Calculated properties

AgIn$_{2}$ (R3m, #160); SevenNet-0 (machine-learned potential); atomic volume: 24 Å^3/atom; vs experiment: AgIn2 (I4/mcm): volume 22.17 Å³/atom (diffraction)
ordered AlSb$_{0.25}$As$_{0.75}$ (P$\bar{4}$3m, #215), ε_[001] = +1.5%, uniaxial; SCAN; conduction-band effective mass: 0.17 mₑ
Hf$_{3}$N$_{6}$Ti$_{2}$W (Pm, #6); GGA-PBEsol; N(E) within ~0.4 eV of E$_{F}$: 0.366 states/eV per atom
ordered MoVS$_{3.5}$Te$_{0.5}$ (P3m1, #156); DFT-LDA; N(E) within ~0.4 eV of E$_{F}$: 0.447 states/eV per atom; max. atomic spin moment m$_{s}$: 0.000 μ_B
metallic silver (Ag); r²SCAN+D3(BJ); compression modulus: 115 GPa; vs experiment: bulk modulus 101 GPa
Pb$_{4}$Se$_{5}$Sn (I4/mmm, #139), (001) in-plane biaxial strain of -3%; PET-OMat-S (machine-learned potential); atomic volume: 28 Å^3/atom
Co$_{3}$Pd (P$\bar{3}$m1, #164); DFT-LDA; N(E) within ~0.4 eV of E$_{F}$: 1.134 states/eV per atom; near-E$_{F}$ spin polarization: -47.27 %; max. atomic spin moment m$_{s}$: 1.899 μ_B
cubic perovskite calcium titanium trioxide; rigid-ion Morse (force field); lowest ω$_{opt}$(Γ) (< 0 if imaginary): 129.5 1/cm
Ba2HfZrP4 (P4mm), +2% biaxial strain in the (001) plane, other dimensions held; GGA-PBEsol; mean distance to the closest neighbouring atom: 2.638 angstrom; shortest Zr–X distance (X in the first shell): 2.407 angstrom; maximum distance from Zr to its first-shell neighbors: 2.601 angstrom
Ba2CaTeO6 (Fm-3m), at 3 GPa; GGA-PBE (remark: without LO-TO splitting); highest Γ-point phonon frequency: 726 1/cm; vs experiment: Ba2CaTeO6 (Fm-3m) at ambient pressure: highest zone-centre phonon 748 cm⁻¹ (powder, Raman)
CuO$_{2}$Zn (P3m1, #156); GGA-PBEsol (remark: doubtful); magnetization M: 0.0 μB per atom
simple cubic Bi (Pm-3m), started as Pm-3m; r2SCAN meta-GGA (remark: doubtful); N(E) within ~0.4 eV of E$_{F}$: 0.527 states/eV per atom
pyrite-type magnesium ditelluride, (111) plane strained biaxially by +3%, remaining dimensions unchanged; MACE-MPA-0 (machine-learned potential); energy difference ΔE with respect to the unstrained lattice: 15.07 meV per atom; average in-plane normal stress (+ tensile, − compressive): 2.485 GPa
Cu$_{2}$S$_{4}$TiZn (I$\bar{4}$2m, #121); PET-OMAD-S (machine-learned potential); Hill shear modulus: 17.32 GPa; Young's modulus (Voigt–Reuss–Hill average): 48.70 GPa; C$_{11}$: 100.7 GPa; C$_{12}$: 84.06 GPa; C$_{13}$: 76.23 GPa; C$_{33}$: 101.7 GPa
Co$_{2}$P$_{4}$Sr (Fddd, #70); GGA-PBE; atomic volume: 17 Å^3/atom
Cd$_{5}$S$_{6}$Zn (P3m1, #156), (0001) in-plane biaxial strain of -1%; GGA-PBEsol; strain component in the direction normal to (0001): 0.865 %
CoMn$_{2}$Ni (P4/mmm, #123); PET-OMat-S (machine-learned potential); compression modulus: 168 GPa
CoNi$_{3}$Si$_{8}$ (C2/m, #12); GGA-PBEsol; unit cell dimension a: 12.56 angstrom; b-axis lattice constant: 3.793 angstrom; c lattice constant: 6.546 angstrom; volumetric mass density: 4.973 g/cm3; mean distance to the closest neighbouring atom: 2.301 angstrom; angle between the a and c axes of the conventional cell: 100.2 °
AlScSi2O7 (C2); MACE-MPA-0 (machine-learned potential); atomic volume: 11 Å^3/atom
AlCGaO (P6$_{3}$mc, #186); GGA-PBEsol (remark: doubtful); mean clamped-ion dielectric constant: 6.900; polarization-averaged long-wavelength refractive index: 2.627
CsO$_{8}$P$_{2}$Sb (P$\bar{3}$, #147), ε_[0001] = +0.8%, uniaxial; GGA-PBEsol; computed E$_{gap}$: 3.2 eV
MgNbO$_{6}$Ta (P$\bar{4}$2$_{1}$m, #113), ε_[001] = -0.8%, uniaxial; r2SCAN meta-GGA; lowest ω$_{opt}$(Γ) (< 0 if imaginary): -63.04 1/cm; mean clamped-ion dielectric constant: 5.024; polarization-averaged long-wavelength refractive index: 2.241; Δn (n$_{e}$ − n$_{o}$): 0.097
La$_{2}$MgO$_{4}$ (I4/mmm, #139), ε_[110] = +0.8%, uniaxial; GGA-PBE (remark: doubtful); m$_{h}$* (harmonic average over directions): 1.799 mₑ
wurtzite magnesium selenide (P6$_{3}$mc, #186), [0001], [11$\bar{2}$0] shear strain component = +1.8%; GLLB-SC; m$_{h}$* (harmonic average over directions): 0.679 mₑ
rock-salt HfN (Fm-3m); PET-OMat-S (machine-learned potential); atomic volume: 12 Å^3/atom; vs experiment: volume 11.53 Å³/atom (diffraction)
Au$_{2}$InSb$_{3}$ (Imm2, #44); AM05 (remark: doubtful: it includes the strain energy of another functional's geometry); E$_{f}$: 0.0 eV atom⁻¹
C$_{5}$Ge$_{3}$ (P$\bar{4}$3m, #215); GFN1-xTB (tight binding); m$_{h}$* (harmonic average over directions): 0.578 mₑ; Hill shear modulus: 142.4 GPa; Young's modulus (Voigt–Reuss–Hill average): 349.9 GPa; C$_{11}$: 367.4 GPa; C$_{12}$: 138.8 GPa
ordered CuIn$_{0.5}$Al$_{0.5}$O$_{2}$ (P$\bar{3}$m1, #164); SevenNet-l3i5 (machine-learned potential); C$_{44}$: 27.78 GPa; Poisson's ratio (Voigt–Reuss–Hill average): 0.354; polycrystalline P-wave velocity: 6.096 km/s; S-wave velocity of the polycrystalline material: 2.900 km/s; θ$_{D}$ from elastic constants: 422.5 K
ordered W$_{0.5}$Mo$_{0.5}$PI (Pmc2$_{1}$, #26), ε_[001] = +2%, uniaxial; DFT-LDA; N(E) within ~0.4 eV of E$_{F}$: 0.607 states/eV per atom
IrMo$_{3}$ (Pmm2, #25); GGA-PBE; E$_{f}$: 0.0 eV atom⁻¹
InLiO (P4/mmm, #123), (110) plane strained biaxially by +1.6%, remaining dimensions unchanged; PET-MAD-S 1.6 (machine-learned potential); lowest ω$_{opt}$(Γ) (< 0 if imaginary): 139.3 1/cm
MoS$_{3}$TeV, 2D sheet, -1.2% in-plane biaxial strain; GGA-PBEsol; N(E) within ~0.2 eV of E$_{F}$: 0.729 states/eV per atom; max. atomic spin moment m$_{s}$: 0.000 μ_B; energy difference ΔE with respect to the unstrained lattice: 2.948 meV per atom; mean in-plane 2D stress (positive = tensile): -1.185 N/m